Calculated properties

Compound, Symmetry, Case, Functional, Remark, Result, expt.
Mg2ZnO3, "P-3m1, trigonal", -, GW (G0W0@PBE), -, calculated minimum direct energy gap 5.118 eV, -
ZrTaC2, "P4/mmm, tetragonal", -, DFT (r2SCAN), -, volume 12 Å³/atom, -
GeTiO4, "F-43m, cubic", "-4.5% biaxial strain in (001), no Poisson relaxation", DFT (r2SCAN), -, E_strained − E_unstrained 75.35 meV per atom; half-trace of the in-plane stress tensor (compression negative) -12.41 GPa, -
AgCu, "P4/mmm, tetragonal", "under uniaxial strain of +3% in the [001] direction, other dimensions fixed", DFT (r2SCAN), -, "near-Fermi-level density of states (DOS, window half-width ≈ 0.2 eV) 0.276 states/eV per atom; mean magnitude of the group velocity on the Fermi surface 10.44 10⁵ m/s", -
α-caesium tin bromide, -, -, DFT (r2SCAN), -, polycrystalline Poisson's ratio ν (Hill average) 0.305; isotropic aggregate V_P 2.938 km s⁻¹; isotropic aggregate V_S 1.556 km s⁻¹; Debye characteristic temperature from elastic data 151.5 K, -
RbW2O6, "Fd-3m, cubic", "(001) biaxial strain, ε = -1.6%", DFT (LDA), doubtful, E_strained − E_unstrained 6.666 meV per atom, -
SnGe3Se3Te, Pm, -1.5% biaxial strain in the (001) plane, rev-vdW-DF2, -, volume 25 Å³/atom, -
bismuth sulphide (Bi2S3), "R-3m, rhombohedral", +2% uniaxial strain parallel to [11-20], CHGNet 0.3.0+D3(BJ) (machine-learned potential), -, "E_strained − E_unstrained 0.182 meV per atom; σ (uniaxial, tension positive) 0.123 GPa", -
K2NiF4-type Sr2ZrO4, -, "under uniaxial strain of +1% in the [110] direction, other dimensions fixed", HSE06@PBE, -, calculated minimum direct energy gap 5.287 eV, -
Nb2W2Mo, "I4/mmm, tetragonal", "(001) biaxial strain, ε = +1.5%", DFT (PBE), -, "near-Fermi-level density of states (DOS, window half-width ≈ 0.2 eV) 0.549 states/eV per atom; E_strained − E_unstrained 10.91 meV per atom; half-trace of the in-plane stress tensor (compression negative) 6.548 GPa", -
Ba2MnNiO6, P4/mmm, -, MACE-MPA-0 (machine-learned potential), -, elastic stiffness coefficient c44 74.31 GPa, -
c-boron nitride, -, -, DFT (PBE), -, total (electronic + ionic) dielectric constant 7, "static permittivity = 7.1 (300 K, infrared reflectivity)"
GeTi3O8, "C222, orthorhombic", -, DFT (PBEsol), -, total (electronic + ionic) dielectric constant 28, -
elemental selenium (Se), "P3121, trigonal", -, DFT (LDA), -, calculated minimum direct energy gap 0.425 eV, smallest direct gap = 1.95 eV (at an unstated temperature)
TaMoSe4, P-6m2, -, PBE+D3(BJ), -, density ρ 7.986 g/cm3; mean nearest-neighbor separation 2.562 angstrom; a-axis length 3.354 angstrom; unit cell dimension c 12.65 angstrom; average distance from the Mo site to its 6 nearest neighbors 2.542 angstrom, -
MgSc2GeO6, "P21/c, monoclinic", at 15 GPa, rigid-ion Morse (force field), -, volume 10 Å³/atom, -